First-principles data

Ga2Al5As7 (No. 160); PBEsol; compression modulus 71 GPa
WPt (No. 38); r²SCAN; E_f -0.2 eV atom⁻¹
γ-indium monoselenide (No. 160), uniaxial strain ∥ [1-100]: +3%; r2SCAN+D3(BJ); atomic volume 30 Å3/atom
BaMgAl3 (No. 22); PBEsol (remark: doubtful: it relaxed to a cell whose proportions differ from the given one's by over 8%); theoretical band gap 0.0 eV
AlHf4N4 (I4/m); LDA; atomic volume 12 Å3/atom
Sc2Rh3In2 (No. 166); MACE-MPA-0 (machine-learned potential); compression modulus 111 GPa
Sr2CdSi (Amm2); r2SCAN-L; average DOS within approximately ±0.2 eV of the Fermi level 0.700 states/eV per atom; average vF 2.260 10⁵ m/s
kesterite Cu2ZnGeS4 (I-4); HSE06; theoretical band gap 2.0 eV; vs experimental value: band gap 2.11 eV (10 K, optical transmission)
BeAg2GeSe4 (No. 82); SCAN+rVV10; E_f -0.4 eV atom⁻¹
Cu3InSb2 (I4/mmm); WC; average DOS within approximately ±0.2 eV of the Fermi level 0.393 states/eV per atom
BaCa2P2 (No. 164); r²SCAN; arithmetic mean of the Voigt and Reuss shear moduli 24.48 GPa; Young's modulus E in the Hill approximation 61.58 GPa; C11 75.38 GPa; C12 33.20 GPa; C13 27.58 GPa
BaCd2 (No. 191); PET-OMat-S (machine-learned potential) (remark: doubtful: it relaxed to a cell whose proportions differ from the given one's by over 8%); C44 10.00 GPa; Poisson's ratio from the Hill-averaged bulk and shear moduli 0.347; polycrystalline longitudinal sound velocity 2.486 km/s; transverse acoustic velocity vT in polycrystalline form 1.203 km/s; θD from elastic constants 123.5 K
ordered HfS0.75Se0.5Te0.75 (No. 156); SCAN+rVV10; atomic volume 26 Å3/atom
RuAl5 (No. 123); LDA; atomic volume 15 Å3/atom
ordered Ba0.25Sr0.75NiSi (No. 107), P = 4 GPa; r²SCAN; average DOS within approximately ±0.4 eV of the Fermi level 0.659 states/eV per atom
Ag2FeSiS4 (No. 42); r²SCAN; E_f -0.5 eV atom⁻¹